DFT results

HSE06 hybrid DFT predicts that MoCr7 (I4/mmm, no. 139) (+2% biaxial strain in the (001) plane) (remark: without LO-TO splitting) has an ω_max(Γ) of 363 cm⁻¹.

Experiment gives BeSe (F-43m) a highest zone-centre phonon of 501 cm⁻¹ (film, Raman scattering). DFT (PBEsol) gives beryllium selenide (BeSe) (P4_2/mnm, no. 136) (-1% uniaxial strain along [001]) (remark: without LO-TO splitting) an ω_max(Γ) of 575 cm⁻¹.

DFT-LDA predicts that CsAsN2 (Fd-3m, no. 227) (remark: without LO-TO splitting) has an ω_max(Γ) of 1147 cm⁻¹.

DFT (PBEsol) gives calcium trisulfide (CaS3) (Aea2, no. 41) (-2.25% biaxial strain in the (001) plane, other dimensions held) (remark: without LO-TO splitting) an ω_max(Γ) of 482 cm⁻¹.

DFT (PBEsol) predicts that Fe3Co4Ge2 (P-3m1, no. 164) (remark: without LO-TO splitting) has an ω_max(Γ) of 274 cm⁻¹.

rVV10 predicts that cadmium chloride (CdCl2) (P3m1, no. 156) (remark: without LO-TO splitting) has an ω_max(Γ) of 232 cm⁻¹.

DFT (PBEsol) predicts that copper antimony ditelluride (CuSbTe2) (Pnma, no. 62) (remark: without LO-TO splitting) has an ω_max(Γ) of 187 cm⁻¹.

PET-MAD-S 1.6 (machine-learned potential) gives AlBAsSb (Pmm2) (remark: without LO-TO splitting) an ω_max(Γ) of 564 cm⁻¹.

SevenNet-l3i5 (machine-learned potential) gives VTiCN (R3m, no. 160) (at 2.5 GPa) (remark: without LO-TO splitting) an ω_max(Γ) of 651 cm⁻¹.

HSE06 hybrid DFT predicts that C15 YIr2 (Fd-3m) (remark: without LO-TO splitting) has an ω_max(Γ) of 217 cm⁻¹.

r2SCAN meta-GGA predicts that Li2B2STe2Se (C2, no. 5) (remark: without LO-TO splitting) has an ω_max(Γ) of 623 cm⁻¹.

r2SCAN+D3(BJ) predicts that LiTaIrAl (F-43m, no. 216) (+4.5% biaxial strain in the (001) plane, other dimensions held) (remark: without LO-TO splitting) has an ω_max(Γ) of 423 cm⁻¹.

DFT (PBEsol) predicts that AuSnSb2 (Cmmm, no. 65) (at 2 GPa) (remark: without LO-TO splitting) has an ω_max(Γ) of 147 cm⁻¹.

DFT (PBEsol) predicts that HfPbO4 (Cmmm, no. 65) (remark: without LO-TO splitting) has an ω_max(Γ) of 706 cm⁻¹.

rVV10 predicts that HfZr3Se6Te2 (P3m1, no. 156) (-1.5% biaxial strain in the (0001) plane) (remark: without LO-TO splitting) has an ω_max(Γ) of 249 cm⁻¹.

PET-OMat-S (machine-learned potential) predicts that ScZr2Al6 (P6/mmm) (remark: without LO-TO splitting) has an ω_max(Γ) of 404 cm⁻¹.